Simulation summary

PET-OMat-S (machine-learned potential) gives RhRu2 [Cmcm, No. 63] (-1.6% strain applied along the [100] axis) a volume of 13.7 Å³/atom. Experimentally, unstrained FeSO4 (α, CrVO4 type, Cmcm) has a density of 3.65 g/cm³ (powder, X-ray density). PBE gives alpha-FeSO4 [Cmcm] (-1.2% uniaxial strain along [100]) a lattice constant a of 5.246 Å, a lattice constant b of 8.153 Å, a lattice constant c of 6.786 Å, a density of 3.476 g/cm³, a mean distance to the nearest neighbour of 1.582 Å and a shortest distance from O to its first shell of neighbours of 1.482 Å. GW (G0W0 from LDA) gives Al2CS [P3m1, No. 156] a calculated smallest direct gap of 2.968 eV. PBEsol predicts that TaTiC [R3m, No. 160] has a resistivity times mean free path, ρλ (in the basal plane) of 11.72 10⁻¹⁶ Ω m² and a resistivity times mean free path, ρλ (along c) of 7.910 10⁻¹⁶ Ω m². optB88-vdW predicts that Ga2AlYN4 [I-4, No. 82] (-0.8% strain applied along the [001] axis) has a calculated band gap of 2.05 eV. PBE predicts that In2Pt10CS [Pmmm, No. 47] has a lattice constant a of 4.147 Å, a lattice constant b of 7.059 Å, a lattice constant c of 7.540 Å, a density of 16.73 g/cm³, a mean distance to the nearest neighbour of 2.497 Å and a shortest distance from In to its first shell of neighbours of 2.785 Å. In experiments on Si2CN4 (Aea2), a = 5.44, b = 13.58, c = 4.81 Å (powder, diffraction, on the paper's own axes). PBE predicts that Si2CN4 [Aea2, No. 41] (+3.6% isotropic strain within the (001) plane) has a lattice constant a of 5.727 Å, a lattice constant b of 14.51 Å, a lattice constant c of 4.799 Å, a density of 2.069 g/cm³, a mean distance to the nearest neighbour of 1.524 Å and a shortest distance from C to its first shell of neighbours of 1.227 Å. PW91 gives W2NbC3 [P63/mmc, No. 194] (remark: doubtful) a density of states within about 0.4 eV of the Fermi level of 0.306 states/eV per atom. Experimentally, CrSi2 (P6222) has a highest zone-centre phonon of 456 cm⁻¹ (the highest Raman-active mode, at 295 K, by Raman spectroscopy, on a single crystal). PBE gives C40 CrSi2 (-2.25% equibiaxial strain in (0001), other strain components zero) (remark: without LO-TO splitting) a top optical phonon of 494 cm-1. r²SCAN+rVV10 predicts that Sn8SSe4Te3 [Pm, No. 6] (at the lattice parameters of Ge8SSe4Te3) has a calculated band gap of 0.00 eV. r²SCAN gives IrFe2CrTi4 [R3m, No. 160] (remark: doubtful: it includes the strain energy of another functional's geometry) an energy of formation of -0.38 eV/atom. TPSS predicts that Cd3Mg5S8 [P222, No. 16] has a calculated band gap of 2.62 eV. GFN1-xTB (tight binding) predicts that W4SSe7 [P3m1, No. 156] (+3.6% strain applied along the [1-100] axis) has an energy relative to the unstrained cell of 12.35 meV/atom and a uniaxial stress, positive in tension of 5.680 GPa. As measured, Pd2SrGe2 (ThCr2Si2 type, I4/mmm) at ambient pressure has a = 4.42, c = 10.104 Å (X-ray powder diffraction). LDA gives Pd2SrGe2 [I4/mmm, No. 139] (8 GPa) a lattice constant a of 4.199 Å, a lattice constant c of 9.996 Å, a density of 8.398 g/cm³, a mean distance to the nearest neighbour of 2.603 Å and a mean distance from the Ge site to its 5 nearest neighbours of 2.455 Å. PBE+D3(BJ) gives Cd2Cl3Br [P3m1, No. 156] a calculated band gap of 2.88 eV. PBE+U gives CoInF4 [P21/c, No. 14] a volume of 14.3 Å³/atom. Measurements on TiO2 (tetragonal) find a density of 4.26 g/cm³ (colourless tetragonal form). PBE gives TiO2 [P3121, No. 152] a density of 2.201 g/cm³, a mean distance to the nearest neighbour of 1.819 Å, a lattice constant a of 5.749 Å, a lattice constant c of 6.316 Å and a mean distance from the Ti site to its 4 nearest neighbours of 1.819 Å. r²SCAN+rVV10 gives NbTaN2 [C2, No. 5] (+1% isotropic strain within the (010) plane) a density of states within about 0.4 eV of the Fermi level of 0.119 states/eV per atom. PBEsol gives Ba2ZrS4 [I4/mmm] (-1% biaxial strain in the (001) plane) a volume of 26.8 Å³/atom. r²SCAN+rVV10 gives CaMn2PAs [P3m1] (at 4 GPa) a density of states within about 0.2 eV of the Fermi level of 0.085 states/eV per atom and a largest spin moment on one atom of 3.970 μB. PBE+D3(BJ) predicts that MoSSe [P-3m1, No. 164] (-4.5% isotropic strain within the (0001) plane) has a strain normal to the (0001) plane of 1.813 %. r²SCAN predicts that Mn3PtN [R-3m] (at 4 GPa) has a net moment of 0.00 μB/atom. PBEsol gives K3Ta2NbO9 [P4/mmm] (+2% biaxial strain in the (110) plane) an energy relative to the unstrained cell of 11.70 meV/atom and a mean in-plane stress, positive in tension of 7.316 GPa. PBE gives SnPb6Se7 [I4/mmm, No. 139] (-2% strain applied along the [001] axis) an energy relative to the unstrained cell of 4.653 meV/atom and a uniaxial stress, positive in tension of -2.604 GPa. GLLB-SC gives Ge3Si3N8 [C2, No. 5] (+1% strain applied along the [100] axis) (remark: doubtful) a hole mass (harmonic mean over directions) of 1.661 m_e. r²SCAN predicts that BiPdAuIn [F-43m, No. 216] (at the lattice parameters of InAuPdSn) has a density of states within about 0.2 eV of the Fermi level of 0.745 states/eV per atom and a mean Fermi velocity of 5.548 10⁵ m/s. r²SCAN gives Pb2SiC [Cm] a volume of 22.1 Å³/atom. PBE gives ScIn3O6 [R3, No. 146] a mean electron mass of 0.26 m_e. PBE gives NbTaSe5 [Amm2, No. 38] (remark: doubtful: it includes the strain energy of another functional's geometry) an energy of formation of -0.40 eV/atom. HSE06+D3(BJ) predicts that BaCaTi2O6 [P4/mmm] has a calculated smallest direct gap of 3.580 eV. PBE+D3(BJ) gives a 2D sheet of AlInCdSe4 (remark: doubtful: it includes the strain energy of another functional's geometry) an energy of formation of -0.53 eV/atom. PBE gives La2NP [R-3m, No. 166] (+0.5% isotropic strain within the (0001) plane) a volume of 23.0 Å³/atom.